InGaS2 in Pmn21 by PBEsol -> static ε_r 17
Nb2Zr2CN3 in No. 99 by HSE06 -> volume 11 Å³ per atom
Cd4SeTe3 in Amm2 by PBEsol -> formation energy -0.4 eV atom⁻¹
ZnBeSi2As4 in No. 82 by HSE06 -> volume 20 Å³ per atom
Ga2Ru3Mn in No. 164, in the MnNi3Ga2 lattice by PBEsol+DMFT -> maximum long-time d-shell magnetic moment in the paramagnetic phase 2.686 Bohr magnetons, largest equal-time local magnetic moment of any d shell 3.038 Bohr magnetons
Ni3CoTa2 in No. 166 by vdW-DF-C09 -> formation energy -0.3 eV atom⁻¹
AlK2F5 in No. 123 by r2SCAN -> formation energy -3.5 eV atom⁻¹
chalcopyrite SnZnSb2, (110) plane strained biaxially by +1.5%, remaining dimensions unchanged by HISS -> calculated bandgap 0.6 eV; vs measured: unstrained SnZnSb2 (I-42d): band gap 0.4 eV
Pb in No. 225 by BEEF-vdW -> density of states N(E) averaged over approximately E_F ± 0.2 eV 0.540 states/eV per atom, Fermi-surface average of v_F 13.08 10⁵ m/s
SiGeS2Se2 in No. 74 by LDA -> formation energy -0.4 eV atom⁻¹
Zr3C2 in C2/m by r2SCAN -> room-temperature resistivity 23 uOhm cm
Hf2Ba3O7 in No. 139, (100) plane strained biaxially by +1.5%, remaining dimensions unchanged by B3PW91 -> calculated lowest direct band-gap energy E_dir 5.556 eV
PtRb2Se2 in No. 71 by WC -> calculated bandgap 0.9 eV
Mg5Se2Te3 in No. 119, uniaxial [001] strain of +1.6% by PBEsol -> lowest Γ-point phonon frequency excluding acoustic modes (imaginary reported as negative) 37.32 cm^-1, mean high-frequency relative permittivity 5.357, mean long-wavelength refractive index 2.315, optical birefringence (extraordinary minus ordinary) 0.009
SrBaH3I in No. 12 by LDA (remark: doubtful) -> conduction-band effective mass 0.42 mₑ
PbHgAg2Te4 in No. 121 by r2SCAN -> formation energy -0.1 eV atom⁻¹